Simulation summary

DFT-HSE06 gives the (110) face of CoPt3Cu2 (Pmm2, #25) (4.3 Å film) (remark: doubtful) a spin polarization ratio near the Fermi energy of -5.75 %.

MS-PBEl predicts that ScPt2Zn3 (P6/mmm, #191) has a DOS within ~0.4 eV of E_F of 0.472 states/eV per atom.

DFT-HSE06 predicts that TaMo3Ge4Si4 (Pm) has a DOS within ~0.4 eV of E_F of 0.154 states/eV per atom.

rVV10 gives a (001)-oriented slab of RbNaMgO2 (about 9 Å thick (on the ordered crystal's own axes), with Tl for the outermost Rb) an electron affinity (EA) of 2.31 eV.

DFT-HSE06 predicts that Vac_Ag^0 in Ca3Pd2Ag (P4/mmm, #123) (24-atom cell) has a DOS within ~0.4 eV of E_F of 0.337 states/eV per atom.

DFT-r2SCAN gives the (110) face of NbVMo2 (Fm-3m, #225) (4.4 Å film) a ⟨d_NN⟩ of 2.517 angstrom, an extent of the slab's atomic coordinates along the surface normal of 2.421 angstrom and a shortest interatomic distance d_min of 2.463 angstrom.

DFT-PBEsol gives Sc_Ti (site 1 of 2) in hexagonal barium titanate (P6_3/mmc, #194) (1 in 6) (remark: doubtful: the cell's symmetry or starting geometry may have kept it from a lower structure) a substitutional energy of 1.27 eV.

r²SCAN+D3(BJ) gives Vac_In^0 (site 2 of 3) in In3Ga5TeSe7 (P3m1, #156) (48-atom cell, from the pure elements) an E_form of 2.40 eV.

OFR2 predicts that Ti_As^0 in BaTiAs2O8 (P-3, #147) (36-atom cell) has a calculated largest energy gap near the Fermi level of 3.159 eV and a calculated ε(lowest unoccupied) − ε(highest occupied) of 0.000 eV.

r²SCAN+D3(BJ)-ATM gives Va_O^0 (next to 2 Ta and 1 V) in VTaO4 (I4_1md, #109) (36-atom cell) a calculated ε(lowest unoccupied) − ε(highest occupied) of 0.000 eV.

DFT-HSE06 gives Vac_I^0 (site 3 of 3) in Zn3SbI3 (Pm, #6) (28-atom cell, from the pure elements) (remark: doubtful: it includes the strain energy of another functional's geometry) an E_form of 3.70 eV.

HISS predicts that the (11-20) face of MgZn2P2 (P-3m1, #164) (9.8 Å film) has a calculated E_gap of 1.52 eV.

DFT-r2SCAN gives Bi_Si (9-fold site) in LaNi6Si4 (P-6m2, #187) (1 in 12) a substitutional energy of 2.66 eV.

DFT-HSE06 predicts that Bi substituting for S (site 2 of 3) in NaScP2S6 (Fdd2) (1 in 24) has a lattice parameter a of 8.316 angstrom, a lattice constant b of 11.48 angstrom, a unit cell dimension c of 21.98 angstrom, a mean nearest-neighbor distance d_NN of the dopant site of 2.584 angstrom and a relative change in volume per atom of 0.967 %.

DFT-HSE06 predicts that the (001) face of SrPdIn (Pnma, #62) (12.7 Å film) (remark: doubtful: it includes the strain energy of another functional's geometry) has a specific surface energy of 0.84 J m⁻².

DFT-r2SCAN predicts that C1b MnPtSn has a C44 of 36.12 GPa, a maximum local spin moment of 4.187 Bohr magnetons, a Poisson's ratio ν_H in the Hill approximation of 0.374, a longitudinal sound speed in the polycrystalline material of 3.922 km s⁻¹, a transverse sound velocity v_t of the polycrystalline aggregate of 1.761 km s⁻¹ and a θ_D from the mean sound velocity of 218.1 K. Experiment gives it an ordered moment of 3.52 μB (cubic half-Heusler, for Mn, 2 K, powder neutron diffraction).